DFT results

NbTl2KS4 (space group Pmn2_1, No. 31)
functional: r2SCAN+rVV10
nearest neighbours (Nb–S): 2.27 Å
nearest neighbours (Tl–S): 2.84 Å
nearest neighbours (K–S): 3.07 Å

BaTeSe2 (space group P2/m)
functional: r2SCAN+rVV10
field gradient Vzz (Ba): -4.06 ×10²¹ V/m²
field gradient's asymmetry (Ba): 0.11
quadrupole coupling size (Ba): 23.2 MHz
highest NQR line (Ba): 11.6 MHz
field gradient Vzz (Te): -117 ×10²¹ V/m²
field gradient's asymmetry (Te): 0.01

HfTi2AuN (space group P4/mmm)
functional: DFT-r2SCAN
formation energy: -1.12 eV per atom

SnAu3Sr2 (space group Imm2, No. 44)
functional: DFT-r2SCAN
plasma frequency: 3.98 eV
rms Fermi velocity: 5.59 ×10⁵ m/s
resistivity times mean free path: 19.5 ×10⁻¹⁶ Ω m²
lowest plasma frequency: 3.57 eV
highest plasma frequency: 4.25 eV
resistivity times mean free path along best axis: 17.2 ×10⁻¹⁶ Ω m²

Ho2Rb3SbTe6 (space group C2/m, No. 12)
functional: DFT-HSE06
remark: 4f levels left out
calculated least direct gap: 2.60 eV

BaCs4P6O18 (space group P31c, No. 159)
functional: DFT-r2SCAN
distance to the next valence band: 0.00 eV

ThMnSe3 (space group Cmcm, No. 63)
functional: DFT-r2SCAN
elastic constant (C11): 138 GPa
elastic constant (C12): 40.6 GPa
elastic constant (C13): 56.8 GPa
elastic constant (C22): 84.9 GPa
elastic constant (C23): 53.3 GPa
elastic constant (C33): 140 GPa

Pd2Mg5La (space group Immm, No. 71)
functional: DFT-r2SCAN
volume: 22.1 Å³ per atom

IrTiO4 (space group Pc, No. 7)
functional: DFT-r2SCAN
elastic constant (C11): 364 GPa
elastic constant (C12): 232 GPa
elastic constant (C13): 173 GPa
elastic constant (C22): 315 GPa
elastic constant (C23): 221 GPa
elastic constant (C33): 378 GPa

NiHf3Si3 (space group C2/m, No. 12)
functional: DFT-r2SCAN
resistivity times mean free path along worst axis: 28.2 ×10⁻¹⁶ Ω m²

CrKRb2H6 (space group Fm-3m, No. 225)
functional: DFT-r2SCAN
electron density of states mass: 2.1 m_e
effective density of conduction states at 300 K: 7.4e+19 per cm³
distance to the next conduction band of its spin: 0.08 eV
distance to the next valence band of its spin: 0.00 eV

Ir2WTi3 (space group P4/mmm, No. 123)
functional: DFT-r2SCAN
mean Bader charge (Ti): 1.42 e
mean Bader charge (W): -1.10 e
mean Bader charge (Ir): -1.59 e

CuIrTi2 (space group Cmcm, No. 63)
functional: DFT-r2SCAN
volume: 14.6 Å³ per atom

CoRh3Zn2 (space group P4/mmm)
functional: DFT-r2SCAN
nearest neighbours (Co–Rh): 2.55 Å
nearest neighbours (Rh–Zn): 2.58 Å

Fe3Cr5 (space group Cmmm, No. 65)
functional: DFT-r2SCAN
plasma frequency: 1.99 eV
rms Fermi velocity: 2.22 ×10⁵ m/s
resistivity times mean free path: 29.6 ×10⁻¹⁶ Ω m²
lowest plasma frequency: 1.12 eV
highest plasma frequency: 2.69 eV
resistivity times mean free path along best axis: 15.6 ×10⁻¹⁶ Ω m²

PdSe2 (palladium diselenide) (space group R-3m, No. 166)
functional: r2SCAN+rVV10
volume: 21.9 Å³ per atom
observed: PdSe2 (Pbca): volume 21.20 Å³/atom (diffraction)